Calculated properties

compound, symmetry, system, method, V/N [Å³/atom], measured
cristobalite-type boron phosphate, #82, +3% biaxial strain in the (100) plane, MACE-MPA-0+D3(BJ) (machine-learned potential), 11, unstrained BPO4 (I-4): volume = 10.38 Å³/atom (diffraction)
LaAgSb2, P4/nmm, at 4 GPa, DFT-LDA, 24, -
wurtzite beryllium sulphide, #186, -, DFT (PBEsol), 14, -
Ta2WN3, P-6, -, DFT (PBEsol), 11, -
w-boron nitride, -, +1.6% biaxial strain in the (11-20) plane, DFT (PBEsol), 6, unstrained BN (F-43m): volume = 5.91 Å³/atom (diffraction)
dolomite CaMgC₂O₆, #148, -, DFT (PBE), 11, volume = 10.67 Å³/atom (diffraction)
CrB-type calcium monosilicide, #63, -, r2SCAN meta-GGA, 24, volume = 24.22 Å³/atom (diffraction)
rhombohedral Zn₂SeTe, #160, -, PET-OMAD-S (machine-learned potential), 25, -
rock-salt ScN, Fm-3m, -, r2SCAN meta-GGA, 11, volume = 10.94 Å³/atom (diffraction)
Ag, Fm-3m, -, DFT-LDA, 16, "volume = 17.05 Å³/atom (293 K, diffraction)"
trigonal MgBeSe₂, #156, -, DFT (PBEsol), 21, -
NaYS2, R-3m, -, SCAN, 22, "volume = 22.49 Å³/atom (302 K, diffraction)"
trigonal Ir₂CuAl, #156, -, PET-OMat-S (machine-learned potential), 14, -
orthorhombic Nb₃Ag, #65, -, DFT (PBEsol), 17, -
zinc blende silicon carbide, -, -, DFT (PBEsol), 10, volume = 10.35 Å³/atom (diffraction)
rhombohedral GaAlN₂, #160, +1.6% biaxial strain in the (0001) plane, r2SCAN meta-GGA, 11, -
tetragonal tin arsenide, #107, -, r2SCAN meta-GGA, 25, -
tetragonal HfTiB₂, #123, -, PET-OMat-S (machine-learned potential), 13, -
rhombohedral Ti₃W₃Al₂, #155, -, DFT (PBEsol), 15, -
rock salt zirconium mononitride, -, -, DFT (PBE), 12, volume = 11.99 Å³/atom (diffraction)
AuIn2, Fm-3m, -2% biaxial strain in the (001) plane, r2SCAN meta-GGA, 23, unstrained AuIn2 (Fm-3m): volume = 22.91 Å³/atom (diffraction)
beta-PbO2, P42/mnm, -, LAK, 15, volume = 13.88 Å³/atom (diffraction)
zinc-blende BP, F-43m, +0.8% uniaxial strain along [001], DFT-LDA, 11, unstrained BP (F-43m): volume = 11.77 Å³/atom (diffraction)
C15 ZrMo2, Fd-3m, at 10 GPa, PET-OMAD-S (machine-learned potential), 17, ZrMo2 (Fd-3m) at ambient pressure: volume = 18.15 Å³/atom (diffraction)
zinc blende indium(III) phosphide, -, -2% uniaxial strain along [111], DFT (PBEsol), 25, unstrained InP (F-43m): volume = 25.41 Å³/atom (diffraction)
Cd2STe, P-4m2, -, PET-OMAD-S+D3(BJ) (machine-learned potential), 28, -
trigonal Ga₃P₂Sb, #156, -, r²SCAN+D3(BJ), 23, -
B1 zirconium monocarbide, -, -, DFT (PBE), 13, "volume = 12.98 Å³/atom (298 K, diffraction)"
TaHfWC3, I4mm, -, r2SCAN meta-GGA, 11, -
B2AsSb, P-4m2, +2.4% biaxial strain in the (001) plane, LAK, 17, -
rhombohedral KO₃Br, #160, +3.6% biaxial strain in the (0001) plane, vdW-DF-cx, 17, unstrained KO3Br (R3m): volume = 16.95 Å³/atom (diffraction)
GeSi3, Fmm2, -1% uniaxial strain along [100], GFN1-xTB (tight binding), 24, -